Calculated properties

At the HSE12 level, ordered WIn0.5Ga0.5O4 in Imm2 (at 6 GPa) shows a volume of 11 Å³ per atom. According to r2SCAN+rVV10, HgSnSe in Cmme (+2% biaxial strain in the (001) plane, other dimensions held) has a lowest optical phonon at the zone centre (negative if imaginary) of -66.57 cm⁻¹. According to OFR2, ordered Mg0.6Zn0.4S0.8Te0.2 in P1 has a computed band gap of 2.6 eV. At the r²SCAN level, Hf2Ti4CN3 in C2 shows a density of states within about 0.4 eV of the Fermi level of 0.360 states/eV per atom, a highest zone-centre vibration of the computed cell of 666.8 cm⁻¹ and an energy of mixing from HfTi2N2 and HfTi2C2 in the Immm structure of -22.08 meV/atom. At the AM05 level, BaPtSnGe2 in I4mm shows a density of states within about 0.2 eV of the Fermi level of 0.369 states/eV per atom. According to PBEsol+SOC, FeRuPt4 in Cmmm has a net magnetic moment of 0.6 μB per atom. At the PBEsol+D3(BJ) level, LuSbBr6 in C2 shows a mean electron effective mass of 0.79 electron masses. According to HSE06, Cs4AuHCl2 in P2/m (+1.5% uniaxial strain along [010]) has a volume of 44 Å³ per atom. At the PBEsol level, La2Mn2O3Te2 in I4/mmm (-1.6% biaxial strain in the (100) plane) (remark: without LO-TO splitting) shows a highest zone-center phonon frequency of 428 cm⁻¹. According to MS0, SnSeS4 in P2/m (at 2 GPa) has a computed smallest direct gap of 1.782 eV. At the LDA level, CoPt3 in C2/m (+2.4% biaxial strain in the (001) plane) shows a density of states within about 0.2 eV of the Fermi level of 1.343 states/eV per atom, a mean Fermi velocity of 3.032 10⁵ m/s, a spin polarisation near the Fermi level of -30.61 % and a largest spin moment on one atom of 1.973 μB. Experiment gives unstrained CoPt3 (Pm-3m) an ordered moment of 1.64 μB (for Co, polarized neutron diffraction). According to PET-OMAD-S (machine-learned potential), Mg2HgTe3 in Cc has a formation energy of -0.6 eV per atom. At the PBE0 level, Ag2ZnGeTe4 in I-4 shows a computed band gap of 1.5 eV. At the PET-OMat-S (machine-learned potential) level, NbTi5C6 in P-3m1 (remark: without LO-TO splitting) shows a highest zone-center phonon frequency of 699 cm⁻¹. At the AM05 level, Zr3Nb3C4 in C2 shows a density of states within about 0.2 eV of the Fermi level of 0.609 states/eV per atom. At the r²SCAN level, La2OCl in R-3m shows a density of states within about 0.2 eV of the Fermi level of 0.657 states/eV per atom, a mean Fermi velocity of 4.093 10⁵ m/s, a Drude plasma energy (mean over directions) of 4.407 eV, a Drude plasma energy (in the basal plane) of 4.517 eV, a Drude plasma energy (along c) of 4.179 eV and a resistivity times mean free path, ρλ (mean over directions) of 12.88 10⁻¹⁶ Ω m².